DFT results

compound	symmetry	system	functional	remark	result	measured
Cu2GeSeS2	Imm2	-	r2SCAN+rVV10	-	modulus of rigidity 34 GPa; E 89 GPa	-
PdTeBr2 (001) surface	P-1	-	r2SCAN+rVV10	-	IP 6.53 eV	-
calcium silver vanadium oxide (CaAgVO4)	Pnma	-	r2SCAN+U	-	total (electronic + ionic) dielectric constant 11.5	-
lanthanum zirconium silicide (La2Zr3Si4)	P21/c	-	r2SCAN	the magnetic order is undecided	net magnetization 0.06 μB per atom	-
PdSrTeO6	P-31c	temperature: 600, bands: hse06, carriers: electrons, doping: 19	derived from AMSET without the carriers' screening of phonons (r2SCAN's bands fitted to HSE06's, with spin-orbit coupling), and from the phonons' Boltzmann equation (r2SCAN+rVV10)	-	ZT_max (n-type, T = 600 K, κ_ph scaled from 300 K) 0.0349	-
Ru2FeSi	Fm-3m	-	r2SCAN	-	crystallographic density D_x 9.38 g/cm³; ΔE vs. competing phases -75 meV per atom; cohesive energy of the solid 5.94 eV per atom; DOS at the Fermi level 0.51 per eV per atom	-
bismuth indium selenide (Bi2InSe4)	R-3m	-	r2SCAN+rVV10	-	net magnetization 0.00 μB per atom	-
V3CP	Cmcm	-	r2SCAN	-	E_f -0.79 eV per atom	-
Sb2SiTe4	R-3m	-	HSE06	without spin-orbit coupling	calculated bandgap 0.24 eV	-
CuAg2GeO4	C2/m	-	r2SCAN+U	-	compression modulus 134 GPa	-
Ca3Ni8Pt intermetallic	R-3m	-	PBEsol	the magnetic order is undecided	highest magnetic moment on any atom 0.36 μB; μ_0M_s 0.00 T; spin polarization ratio at the Fermi energy (absolute value) 0.00 %; energy by which FM order is favored over the best competing order -1 meV per magnetic atom	-
cadmium beryllium telluride (Cd3BeTe4)	I-42m	-	r2SCAN0	-	net magnetization 0.00 μB per atom	-
MgSrLiSiN3	C2/m	-	r2SCAN	-	compression modulus 107 GPa	-
Zr2CS	R-3m	-	r2SCAN	-	crystallographic density D_x 6.01 g/cm³; ΔE vs. competing phases 70 meV per atom; cohesive energy of the solid 6.97 eV per atom; DOS at the Fermi level 0.32 per eV per atom	Zr2CS (P63/mmc): density 6.2 g/cm³
MnGe	P213	-	r2SCAN+DMFT at 600 K with a fixed double counting	-	daylight transmittance of a 10 nm film of the metal from dynamical mean-field theory 20 %; calculated paramagnetic-state gap in the dynamical mean-field theory calculation of optical properties 0.0 eV; DMFT optical conductivity integrated up to 0.5 eV, normalized to the band-structure value 97 %; absorption coefficient at a wavelength of 5000 nm from dynamical mean-field theory 20.1 per μm; reflectance at a wavelength of 5000 nm from dynamical mean-field theory 78 %; flat-surface solar absorptivity calculated by DMFT 46.8 %	band gap 0 eV (a metal, no gap)
Ta4NbGe3	I4/mcm	-	r2SCAN	-	crystallographic density D_x 13.03 g/cm³; ΔE vs. competing phases 29 meV per atom; cohesive energy of the solid 6.65 eV per atom; DOS at the Fermi level 0.42 per eV per atom	-
zirconium thallium nitride (Zr2TlN)	P63/mmc	-	Boltzmann equation in the hybrid HSE06	without scattering by electrons; metallic, and in good metals electrons carry most of the heat; the lattice part leaves out scattering by electrons, so may be too high	max-to-min anisotropy ratio of the phonon thermal conductivity at room temperature from HSE06 BTE calculations 2.74; lowest directional lattice thermal conductivity at room temperature from the Boltzmann transport equation with HSE06 5.43 W/m-K; average lattice thermal conductivity at room temperature (HSE06) 11.7 W/m-K	-
ScTi3As2	I4mm	-	r2SCAN	-	highest magnetic moment on any atom 0.53 μB; μ_0M_s 0.00 T; spin polarization ratio at the Fermi energy (absolute value) 0.00 %; energy by which FM order is favored over the best competing order -27 meV per magnetic atom	-
CdCu2GeTeS3	Cm	-	strained cells' levels (r2SCAN, without spin-orbit coupling)	-	hole deformation potential Ξ_h 1.9 eV	-
Ag2CdSiSeS3	Pmn21	-	HSE06+D3	-	calculated direct band gap 1.99 eV; crystallographic density D_x 4.99 g/cm³; ΔE vs. competing phases 17 meV per atom	-
Cu2SO4	Fddd	-	r2SCAN+rVV10	-	net magnetization 0.00 μB per atom	-
Ta2NbAu2 intermetallic	I4/mmm	-	r2SCAN, for the best-conducting or the mean polarisation	above a zero of ε1 at 0.85 eV that is too damped to count	E_pl of the lowest plasmon mode (best-conducting or average polarization) 15.88 eV	-
monoclinic NbTe2	C2/m	-	r2SCAN+rVV10	-	crystallographic density D_x 7.23 g/cm³; ΔE vs. competing phases -52 meV per atom; cohesive energy of the solid 4.47 eV per atom; DOS at the Fermi level 0.37 per eV per atom	density 7.6 g/cm³
Pt3Pb2Te2	R-3m	-	r2SCAN	-	spectral width of the hyperbolic region 0.00 eV; C*_ab 2.2; CIE 1976 lightness (L*) 74; red–green coordinate a* 1; b* -2; minimum plasma energy over polarizations 2.76 eV	-